{"formula": "zinc-blende cadmium selenide", "sg": "F-43m", "case": "+2% biaxial strain in the (001) plane, other dimensions held", "xc": "GGA-PBE", "electron effective mass [m_e]": 0.04, "experiment": "CdSe (F-43m): electron mass = 0.119 m_e (film, doped, 10.5 nm, 4.2 K, cyclotron resonance)"}
{"formula": "trigonal InAl2As3", "sg": "P3m1", "xc": "r²SCAN", "calculated smallest direct gap [eV]": 1.398}
{"formula": "rhombohedral Mg2GaIn3O8", "sg": "R-3m", "xc": "MACE-MPA-0 (machine-learned potential)", "formation energy [eV/atom]": -2.07}
{"formula": "rhombohedral Al2PAs", "sg": "R3m", "case": "-1% biaxial strain in the (0001) plane", "xc": "GGA-PBE", "calculated band gap [eV]": 1.26}